First-principles data

ordered In0.5Al0.5P0.5Sb0.5 (space group Pmm2, No. 25), +1.5% biaxial strain parallel to (010) by HSE06 => theoretical Eg 0.8 eV
InGaO3 (space group R32), +1.5% shear strain between [0001] and [1-100] by HSE06@PBE (remark: doubtful: the step to a band edge, which was taken from another method's bands, may not hold here) => theoretical Eg 2.9 eV [measured: unstrained InGaO3 (β-Ga2O3 type, C2/m): band gap = 3.3 eV (approximate)]
As2OTe2 (space group P4/nmm, No. 129), pressurized to 6 GPa by PBE+D3 => theoretical Eg 0.0 eV
MgCdSTe (space group R3m), +0.5% biaxial strain in the (11-20) plane by PBE0@PBE => theoretical Eg 2.1 eV
Rb2MnTe2 (space group Ibam, No. 72) by r2SCAN => theoretical Eg 1.8 eV
Ba3ZrSn2O9 (space group P4/mmm), +1% uniaxial strain along [001], other dimensions held by PBEsol => theoretical Eg 1.3 eV
ordered ZnSi0.25Ge0.75N2 (space group P1, No. 1), ε_[010] = +2.4%, uniaxial by revPBE+D3(BJ) => theoretical Eg 2.1 eV
PtNi3PbSi (space group P3m1, No. 156), fixed PtNi3GeSi cell by PBEsol => theoretical Eg 0.0 eV
Na4Rh2HgSi (space group R3m) by r2SCAN => theoretical Eg 0.0 eV
Bi3Te2Se (space group P3m1, No. 156) by HSE06@PBE (remark: doubtful: the step to a band edge, which was taken from another method's bands, may not hold here) => theoretical Eg 0.3 eV
MoSSe (space group P-6m2), at 3 GPa by GW (G0W0@PBE) => theoretical Eg 0.9 eV [measured: MoSSe (P3m1): optical gap = 1.68 eV (film, 1 layer, photoluminescence)]
NiMn2SnO6 (space group R3, No. 146), +1.5% biaxial strain parallel to (0001) by HSE03 => theoretical Eg 0.5 eV
ordered Hf0.5Zr0.5SnS2Se2 (space group P3m1, No. 156) by HSE06 => theoretical Eg 1.2 eV
AlB2N3 (space group Cmcm, No. 63) by HSE06@PBE => theoretical Eg 4.1 eV
PtFe3 (space group P4/mmm, No. 123) by revPBE => theoretical Eg 0.0 eV
alpha-cristobalite SiO2 (space group P41212) by HSE06@PBE => theoretical Eg 7.4 eV [measured: SiO2 (amorphous, fused silica): band gap = 9.0 eV (298 K)]